Simulation summary

Compound, Space group, System, Theory, Result, measured
scheelite-type sodium technetate(VII), "I4₁/a, tetragonal", -, DFT (r2SCAN), density 3.74 g/cm³; energy relative to the most stable decomposition products -143 meV/atom; cohesion energy 4.89 eV atom⁻¹, -
orthorhombic CsCoO₂, "P2₁2₁2₁, orthorhombic", -, r2SCAN+U, net spin moment 0.00 Bohr magnetons per atom, -
tetragonal RbNa₂SbS₄, "I4̄2m, tetragonal", -, r2SCAN+rVV10, net spin moment 0.00 Bohr magnetons per atom, -
La2O3, R-3c, -, r2SCANh, net spin moment 0.00 Bohr magnetons per atom, -
orthorhombic Lu₇Pt₁₀, "Cmce, orthorhombic", spin-paired calculation, DFT (r2SCAN), density 16.17 g/cm³; cohesion energy 6.41 eV atom⁻¹; D(E_F) 0.451 per eV per atom, -
orthorhombic Al₃PSe₃, "Pmm2, orthorhombic", -, DFT (r2SCAN), net spin moment 0.00 Bohr magnetons per atom, -
orthorhombic U₃Co₂Si₇, "Cmmm, orthorhombic", -, DFT (r2SCAN), density 8.69 g/cm³; energy relative to the most stable decomposition products -9 meV/atom; cohesion energy 5.38 eV atom⁻¹; D(E_F) 0.52 per eV per atom, -
trigonal SrGeB₂Se₆, "P3₂, trigonal", -, DFT (PBEsol), mean atomic volume 21.7 Å³/atom, -
BaSiF6, R-3, -, r2SCAN+rVV10, mean atomic volume 12.6 Å³/atom, BaSiF6 (R-3m): volume 13.08 Å³/atom (diffraction)
hexagonal Ba₂CrOsO₆, "P6₃mc, hexagonal", -, DFT (r2SCAN), net spin moment 0.00 Bohr magnetons per atom, -
CoFeO2, Aem2, -, DFT (r2SCAN), highest magnetic moment on any atom 3.07 μ_B; magnetisation μ_0M 0.00 T; magnitude of the spin polarization at the Fermi level 0.0 %, -
Y3Ni2Ge3Si, Cm, -, DFT (r2SCAN), net spin moment 0.00 Bohr magnetons per atom, -
orthorhombic Sr₃Co₂O₅Br₂, "Imm2, orthorhombic", -, r2SCAN+U+rVV10, net spin moment 0.00 Bohr magnetons per atom, -
Eu2IrPt, Amm2, -, DFT (r2SCAN), highest magnetic moment on any atom 6.64 μ_B; magnetisation μ_0M 1.60 T; magnitude of the spin polarization at the Fermi level 91 %; E(lowest non-FM order) − E(FM) 22 meV per magnetic atom, -
CoVCl4, Cmcm, -, r2SCAN+rVV10, density 3.26 g/cm³; energy relative to the most stable decomposition products 56 meV/atom; cohesion energy 3.89 eV atom⁻¹, -
cubic Li₂PrPb₆, "F4̄3m, cubic", -, DFT (r2SCAN), formation energy -0.23 eV atom⁻¹, -
trigonal ScTa₄C₃F, "P3̄m1, trigonal", -, r2SCAN+rVV10, density 11.85 g/cm³; energy relative to the most stable decomposition products -15 meV/atom; cohesion energy 8.15 eV atom⁻¹; D(E_F) 0.19 per eV per atom, -
rhombohedral Rb₄BaU₃O₁₂, "R3̄m, rhombohedral", -, r2SCAN+rVV10, mean atomic volume 17.4 Å³/atom, -
triclinic GeAsH₄Cl₃, "P1, triclinic", -, r2SCAN+D4, mean atomic volume 18.1 Å³/atom, -
tetragonal potassium tetrafluoroargentate, "I4/mcm, tetragonal", -, G₀W₀@r2SCAN (with r2SCAN's spin-orbit coupling added), calculated E_g^dir (G0W0+SOC) 5.93 eV; calculated minimum direct gap minus fundamental gap from G0W0 with spin-orbit coupling 0.10 eV, -
cristobalite-type boron orthophosphate, "I4̄, tetragonal", -, AFQMC on cohesion (against r2SCAN), AFQMC correction to E_coh -0.03 eV atom⁻¹, -
orthorhombic BaSrCo₂O₅, "Pmmm, orthorhombic", -, "r2SCAN linear response, Monte Carlo", Néel point calculated by the linear-response method 548 K, -
LiBaNbSe4, I222, -, r2SCANh, calculated bandgap energy 2.24 eV, -
tetragonal Sr₄Fe₃ZrO₁₂, "P4/mbm, tetragonal", -, r2SCAN+U, highest magnetic moment on any atom 3.59 μ_B; magnetisation μ_0M 0.58 T; magnitude of the spin polarization at the Fermi level 99 %; E(lowest non-FM order) − E(FM) 4 meV per magnetic atom, -